Simulation summary

Calculations on the barium bismuth oxide Ba₅Bi₂O₂ (space group Ima2, No. 46) with r2SCAN+rVV10 yield a volume of 35.4 Å³ per atom. Calculations on the lithium calcium copper nitride LiCa₂CuN₂ (space group P4₂/mnm, No. 136) with r2SCAN yield a volume of 15.2 Å³ per atom. Calculations on the chromium zirconium oxide CrZrO₄ (space group C2/c, No. 15) with r2SCAN+U yield a volume of 10.2 Å³ per atom. In experiments on NiWO4 (P2/c), the volume is 10.65 Å³/atom (diffraction). With r2SCAN, we obtain for nickel(II) tungstate (space group P2/c, No. 13) a volume of 10.6 Å³ per atom. Calculations on Ta2MoOs (space group Fm-3m) with r2SCAN yield a volume of 16.2 Å³ per atom. Calculations on the sodium dysprosium chloride NaDyCl₄ (space group P1̄, No. 2) with r2SCAN+rVV10 yield a volume of 24.3 Å³ per atom. Experimentally, K3Bi (P63/mmc) has a volume of 45.17 Å³/atom (diffraction). With r2SCAN+rVV10, we obtain for hexagonal tripotassium bismuthide (space group P6₃/mmc, No. 194) a volume of 44.1 Å³ per atom. Calculations on the zinc manganese palladium oxide Zn₂MnPd₂O₈ (space group C2/m, No. 12) with r2SCAN yield a volume of 10.9 Å³ per atom. With r2SCAN, we obtain for LaPdBi (space group F-43m) a volume of 27.7 Å³ per atom. With HSE06, we obtain for CuGeAsTe (space group R3m, No. 160) a volume of 24.6 Å³ per atom. Calculations on GeSiO₃ (space group R3̄, No. 148) with HSE06+D3 yield a volume of 11.9 Å³ per atom. With r2SCAN+rVV10, we obtain for CsNa2P (space group Pmmn) a volume of 31.1 Å³ per atom. Calculations on Sc2CoIn (space group P4/mmm) with PBEsol yield a volume of 18.2 Å³ per atom. With r2SCAN, we obtain for MnZr4(PO4)6 (space group R-3) a volume of 14.2 Å³ per atom. With HSE06, we obtain for Ca₂ZnSe₂S (space group Cmc2₁, No. 36) a volume of 27.9 Å³ per atom. With r2SCAN, we obtain for the iridium silicide IrSi₂ (space group Fm3̄m, No. 225) a volume of 15.2 Å³ per atom. With r2SCAN+rVV10, we obtain for intermetallic MnPd₇ (space group Fm3̄m, No. 225) a volume of 14.7 Å³ per atom. Calculations on Nd2Hf2O7 (space group Fd-3m) with r2SCAN yield a volume of 13.8 Å³ per atom. Calculations on KDy(CO₃)₂ (space group C2/c, No. 15) with r2SCAN+rVV10 yield a volume of 12.7 Å³ per atom. In experiments on Ca2GeO4 (Pnma), the volume is 14.46 Å³/atom (295 K, diffraction). Calculations on dicalcium germanate (space group Imma, No. 74) with r2SCAN yield a volume of 13.3 Å³ per atom. With r2SCAN, we obtain for KNd2S3 (space group P63/mmc) a volume of 26.4 Å³ per atom. Calculations on the calcium tantalum molybdenum oxide Ca₂TaMoO₆ (space group P2₁/m, No. 11) with r2SCAN yield a volume of 12.2 Å³ per atom. Calculations on minrecordite CaZn(CO₃)₂ with r2SCAN yield a volume of 10.7 Å³ per atom. With optB86b-vdW, we obtain for intermetallic PdIn₄ (space group P4/nbm, No. 125) a volume of 23.7 Å³ per atom. Calculations on intermetallic La₃Hg₁₃ (space group Amm2, No. 38) with r2SCAN yield a volume of 26.0 Å³ per atom. With r2SCAN, we obtain for the vanadium copper carbide V₂CuC (space group P6₃/mmc, No. 194) a volume of 11.3 Å³ per atom. With r2SCAN, we obtain for Sr2HoSbO6 (space group P21/c) a volume of 14.0 Å³ per atom. With r2SCAN, we obtain for ordered Mg₂.₅Zn₀.₅N₂ (space group Pmmn, No. 59) a volume of 12.1 Å³ per atom. Calculations on BaFe(PO₄)₂ (space group C2/m, No. 12) with r2SCAN+U yield a volume of 13.5 Å³ per atom. Calculations on intermetallic Sc₃Cu₃Zn (space group Cmcm, No. 63) with r2SCAN yield a volume of 17.1 Å³ per atom. Calculations on germanium diarsenide (space group Pbam, No. 55) with r2SCAN+D4 yield a volume of 24.2 Å³ per atom. With r2SCAN+rVV10, we obtain for Zn₂Si₂AsP₃ (space group C2, No. 5) a volume of 19.4 Å³ per atom.